Calculated properties

crystal & space group & system & functional & remark & result & observed \\
\hline
LaAgSb & #187 & - & BEEF-vdW & - & density of states within about 0.2 eV of the Fermi level 0.899 states/eV per atom; mean Fermi velocity 2.967 10⁵ m/s; Drude plasma energy (mean over directions) 3.091 eV; Drude plasma energy (in the basal plane) 3.114 eV; Drude plasma energy (along c) 3.042 eV; resistivity times mean free path, ρλ (mean over directions) 17.27 10⁻¹⁶ Ω m² & - \\
RbScO2 & #194 & at a pressure of 3 GPa & HSE06 & - & calculated band gap 5.1 eV & - \\
ordered HgS0.2Se0.8 & #139 & - & SevenNet-l3i5 (machine-learned potential) & without LO-TO splitting & top optical phonon 187 cm⁻¹ & - \\
ordered Hg0.5Zn0.5SnTe2 & #12 & - & PBEsol & - & lattice constant a 14.11 Å; lattice constant b 4.249 Å; lattice constant c 7.494 Å; density 7.632 g/cm³; mean distance to the nearest neighbour 2.939 Å; β of the conventional cell 100.9 ° & - \\
YKSe2 & P-3m1 & - & PET-OMat-S+D3(BJ) (machine-learned potential) & - & energy of formation -1.8 eV per atom & - \\
BaSr3Zn2 & P4mm & +1% uniaxial strain along [001] & PBEsol & - & lowest optical phonon at the zone centre (negative if imaginary) 31.47 cm⁻¹ & - \\
In4Al3P2Sb5 & #160 & - & r²SCAN & without LO-TO splitting & top optical phonon 416 cm⁻¹ & - \\
Ba2F5 & Ibam & - & PBEsol & - & volume 16 Å³ per atom & - \\
BeCdZn2S4 & R3m & +1.5% biaxial strain in the (0001) plane & r²SCAN & - & static permittivity 9 & - \\
BaZrSb2O8 & #164 & - & r²SCAN & - & calculated band gap 3.3 eV & - \\
CoMn3B2 & Fmm2 & - & r2SCAN+rVV10 & - & density of states within about 0.2 eV of the Fermi level 0.517 states/eV per atom; spin polarisation near the Fermi level -7.80 %; largest spin moment on one atom 2.666 μB & - \\
A15 Nb3Pt & - & - & LDA & - & volume 17 Å³ per atom & volume = 17.16 Å³/atom (diffraction) \\
LaScGa2 & #123 & under uniaxial strain of -0.5% in the [001] direction & r2SCAN+SOC & - & calculated band gap 0.0 eV & - \\
HfNiP & #187 & (0001) in-plane biaxial strain of +2.4%, no out-of-plane cell relaxation & r²SCAN & without LO-TO splitting & top optical phonon 392 cm⁻¹ & - \\
Cu2HgSnSe3Te & #8 & - & r²SCAN & without LO-TO splitting & top optical phonon 221 cm⁻¹ & - \\
Mg2PtSn & #194 & - & SevenNet-0 (machine-learned potential) & - & bulk modulus 98 GPa & - \\
CaPS3 & R-3 & - & PET-OMAD-S+D3(BJ) (machine-learned potential) & - & bulk modulus 33 GPa & - \\
ScBr2I & C2/m & at 2 GPa & rVV10 & - & lowest optical phonon at the zone centre (negative if imaginary) 50.36 cm⁻¹ & - \\
ilmenite-type MgGeO3 & R-3 & -3% uniaxial strain along [0001], other dimensions held & r²SCAN & - & static permittivity 10 & unstrained MgGeO3 (Pbca): static permittivity = 6.8 (polycrystal, microwave dielectric measurement) \\
MgCd4Se5 & I-4m2 & - & HSE06 & - & calculated band gap 1.8 eV & - \\
Y8Si5C & #82 & (001)-plane biaxial strain: -1.2% & r²SCAN & - & density of states within about 0.4 eV of the Fermi level 0.337 states/eV per atom; energy relative to the unstrained cell 3.959 meV/atom; mean in-plane stress, positive in tension -2.333 GPa & - \\
RhAl3S6 & #148 & - & LDA & doubtful: it includes the strain energy of another functional's geometry & energy of formation -1.0 eV per atom & - \\
Ta3Al5 & #65 & - & r²SCAN & - & bulk modulus 153 GPa & - \\
rubidium tetrachlorochromate(II) & #139 & - & PET-OMat-S (machine-learned potential) & without LO-TO splitting & top optical phonon 252 cm⁻¹ & - \\
BaYZn & #123 & - & PET-MAD-S 1.6 (machine-learned potential) & - & bulk modulus 30 GPa & - \\
TiVGe & #189 & - & WC & doubtful: it includes the strain energy of another functional's geometry & energy of formation -0.5 eV per atom & - \\
MnFe2Si & #225 & under uniaxial strain of -1.5% in the [001] direction & PET-OMat-S (machine-learned potential) & - & volume 11 Å³ per atom & unstrained MnFe2Si (Fm-3m): volume = 10.92 Å³/atom (diffraction) \\
ordered Mg0.5Zn0.5O & #160 & at a pressure of 10 GPa & PET-MAD-S 1.6+D3(BJ) (machine-learned potential) & - & mean lattice thermal conductivity at 300 K 43.98 W/(m K); lattice thermal conductivity across the c axis at 300 K 49.90 W/(m K); lattice thermal conductivity along the c axis at 300 K 32.15 W/(m K); mean lattice thermal conductivity at 300 K with a single isotope of each element 48.23 W/(m K) & - \\
TiAu2 & #139 & - & SCAN+rVV10 & - & density of states within about 0.2 eV of the Fermi level 0.466 states/eV per atom; mean Fermi velocity 2.679 10⁵ m/s; spin polarisation near the Fermi level 49.12 %; largest spin moment on one atom 0.300 μB & - \\
ordered Ba0.5Ca0.5S & #166 & (0001)-plane biaxial strain: +1.6% & WC & - & volume 27 Å³ per atom & - \\
SrAuIn & P-1 & - & PBEsol & - & density of states within about 0.4 eV of the Fermi level 0.537 states/eV per atom; highest zone-centre vibration of the computed cell 144.1 cm⁻¹ & - \\
ordered Mg0.6Zn0.2Cd0.2 & #44 & at a pressure of 2 GPa & HSE06 & - & volume 20 Å³ per atom & - \\